Compound & Space group & Method & Volume [A^3/atom] & expt. \\
\hline
monoclinic copper diphosphide & P2$_1$/c & GGA-PBEsol & 15.6 & volume 16.14 Å³/atom (diffraction) \\